* C14 ScFe2 (space group P6_3/mmc): r2SCANh spin moment of Sc 0.83 μB, spin moment of Fe 2.86 μB
* monoclinic KOH (potassium hydroxide) (space group P2_1/c): HSE06 calculated least direct gap 5.48 eV
* cotunnite-type barium bromide: r2SCAN+D3 lattice constant a 8.253 Å, lattice constant b 4.953 Å, lattice constant c 9.935 Å; vs measured: a = 8.276, b = 4.956, c = 9.919 Å (diffraction, on the paper's own axes)
* NaBrO3 (space group P213): revTPSS volume 15.6 Å³/atom; vs measured: volume 15.09 Å³/atom (diffraction)